Computed values

Zn6SnO8 in Fm-3m | optPBE-vdW | lowest ω_opt(Γ) (< 0 if imaginary) 49.59 1/cm
BiRhCl6 in C2 | r2SCAN+D3(BJ) | lowest ω_opt(Γ) (< 0 if imaginary) -42.38 1/cm
Ta2V2WMo in P4mm, at the lattice parameters of Ta2V2WCr | LDA (VWN) | density of states within about 0.2 eV of the Fermi energy 0.994 states/eV per atom
Mg2Zn5O7 in R3m | r2SCAN+rVV10 | hole effective mass (harmonic mean over directions) 0.849 m_e
FrNa3I4 in Cmmm | DFT-PBEsol (remark: without LO-TO splitting) | maximum zone-center phonon frequency (no LO-TO splitting) 149 1/cm
Bi2S2Se in C2/m | rVV10 | average volume per atom 28.0 Å³/atom
BaHfP2O8 in P-3m1 | hybrid DFT (HSE06) | CBM effective mass 0.72 m_e
NiO in R-3m, -1.5% strain applied along the [11-20] axis | DD-PBE0 | computed band gap Eg 1.63 eV; vs expt.: unstrained NiO (R-3m): band gap 4.0 eV (powder, O K-edge x-ray emission and absorption)
ordered PbS0.8Te0.2 in R-3m, biaxial ε∥ = -1%, (11-20) plane | DFT-PBEsol (remark: without LO-TO splitting) | maximum zone-center phonon frequency (no LO-TO splitting) 230 1/cm
Ag2Al2S3O in Pc | DFT (LDA) | hole effective mass (harmonic mean over directions) 1.284 m_e | mixing energy relative to AgAlO2 and AgAlS2 in the Pna21 structure 18.71 meV/atom
LiCuInAlTe3S in P1 | PET-OMAD-S+D3(BJ) (machine-learned potential) | bulk modulus B0 47 GPa
Cs2CaH4 in I4/mmm | PET-MAD-S 1.6+D3(BJ) (machine-learned potential) | average volume per atom 22.9 Å³/atom
ordered Ge0.25Si0.75C in P-4m2 | DFT (r2SCAN) | lowest ω_opt(Γ) (< 0 if imaginary) 215.0 1/cm | direction-averaged optical dielectric constant 6.777 | directionally averaged long-wavelength refractive index 2.603
PbTiO3 in C2/m, at the lattice parameters of PbHfO3 | hybrid DFT (HSE06) | mean distance to the closest neighbouring atom 1.980 Å | mean distance between the titanium site and the 6 closest atoms 2.036 Å
ZnIn2S2Se2 in C2 | SevenNet-0 (machine-learned potential) | average volume per atom 27.0 Å³/atom
ordered Cd0.5Hg0.5S in C2 | HSE06+D3(BJ) | computed band gap Eg 1.67 eV
LiAlSe2 in P-3m1 | hybrid DFT (HSE06) | computed lowest direct band-gap energy E_dir 3.398 eV; vs expt.: LiAlSe2 (Pna21): band gap 3.6 eV (powder, optical band gap)
hexagonal close-packed Ti, +1.5% biaxial strain parallel to (10-10), zero out-of-plane strain | DFT-PBEsol | density of states within about 0.2 eV of the Fermi energy 1.168 states/eV per atom | average band velocity magnitude at EF 2.643 10⁵ m/s | isotropically averaged Drude plasma energy 3.821 eV | ρ × λ (directional average) 11.65 10⁻¹⁶ Ω m² | strain energy 6.230 meV/atom | ⟨σ∥⟩ (tension positive) 3.815 GPa; vs expt.: unstrained Ti (P63/mmc): plasma energy 2.52 eV (Drude fit by eye to infrared optical constants)
MgCdZnWO6 in R3 | r2SCAN+D3(BJ)-ATM (remark: without LO-TO splitting) | maximum zone-center phonon frequency (no LO-TO splitting) 831 1/cm
NaScIn2Cl6 in R3 | DFT (r2SCAN) (remark: without LO-TO splitting) | maximum zone-center phonon frequency (no LO-TO splitting) 292 1/cm
Hf2RhCu in P4/mmm | DFT-PBEsol | bulk modulus B0 165 GPa
Sc3Ni2Zn in P4/mmm, biaxial ε∥ = -1.2%, (100) plane | hybrid DFT (HSE06) | density of states within about 0.2 eV of the Fermi energy 0.510 states/eV per atom | strain energy 1.766 meV/atom | ⟨σ∥⟩ (tension positive) -1.427 GPa
Ba4N2HI in R-3m | vdW-DF3-opt2 | ΔHf -0.98 eV/atom
SrAl2O4 in Pnma, at 2.5 GPa | DFT (r2SCAN) | lowest ω_opt(Γ) (< 0 if imaginary) 107.7 1/cm | direction-averaged optical dielectric constant 3.404 | directionally averaged long-wavelength refractive index 1.845; vs expt.: SrAl2O4 (P21) at ambient pressure: refractive index 1.663 (at 589 nm, greatest principal value)
AgAuCuVTe4 in P222 | DFT-PBEsol | ΔHf -0.15 eV/atom
Cs4IF3 in Pm-3m | DFT (LDA) | CBM effective mass 0.42 m_e
Zr2TiNi in P4mm | DFT-PBEsol | ρ × λ (directional average) 12.10 10⁻¹⁶ Ω m² | ρ0λ within the basal plane 11.14 10⁻¹⁶ Ω m² | (ρλ)_c 14.62 10⁻¹⁶ Ω m² | Poisson's ratio (Hill) 0.347 | longitudinal sound velocity vl (polycrystalline) 5.125 km s⁻¹ | transverse sound velocity vt of the polycrystalline aggregate 2.481 km s⁻¹
Au5Cu in P-3m1 | DFT (r2SCAN) | average volume per atom 16.7 Å³/atom
CdIn2SiN4 in I-42m, at 5 GPa | hybrid DFT (HSE06) | ΔV/V -2.813 %
YNbO4 in P2/c, at 7.5 GPa | DFT (r2SCAN) | lowest ω_opt(Γ) (< 0 if imaginary) 148.8 1/cm | direction-averaged optical dielectric constant 4.615 | directionally averaged long-wavelength refractive index 2.148
YHfPt4Si2 in P-6m2 | DFT-PBEsol | average volume per atom 16.9 Å³/atom
ZrNi2Zn3 in P6/mmm | DFT (r2SCAN) | density of states within about 0.2 eV of the Fermi energy 0.627 states/eV per atom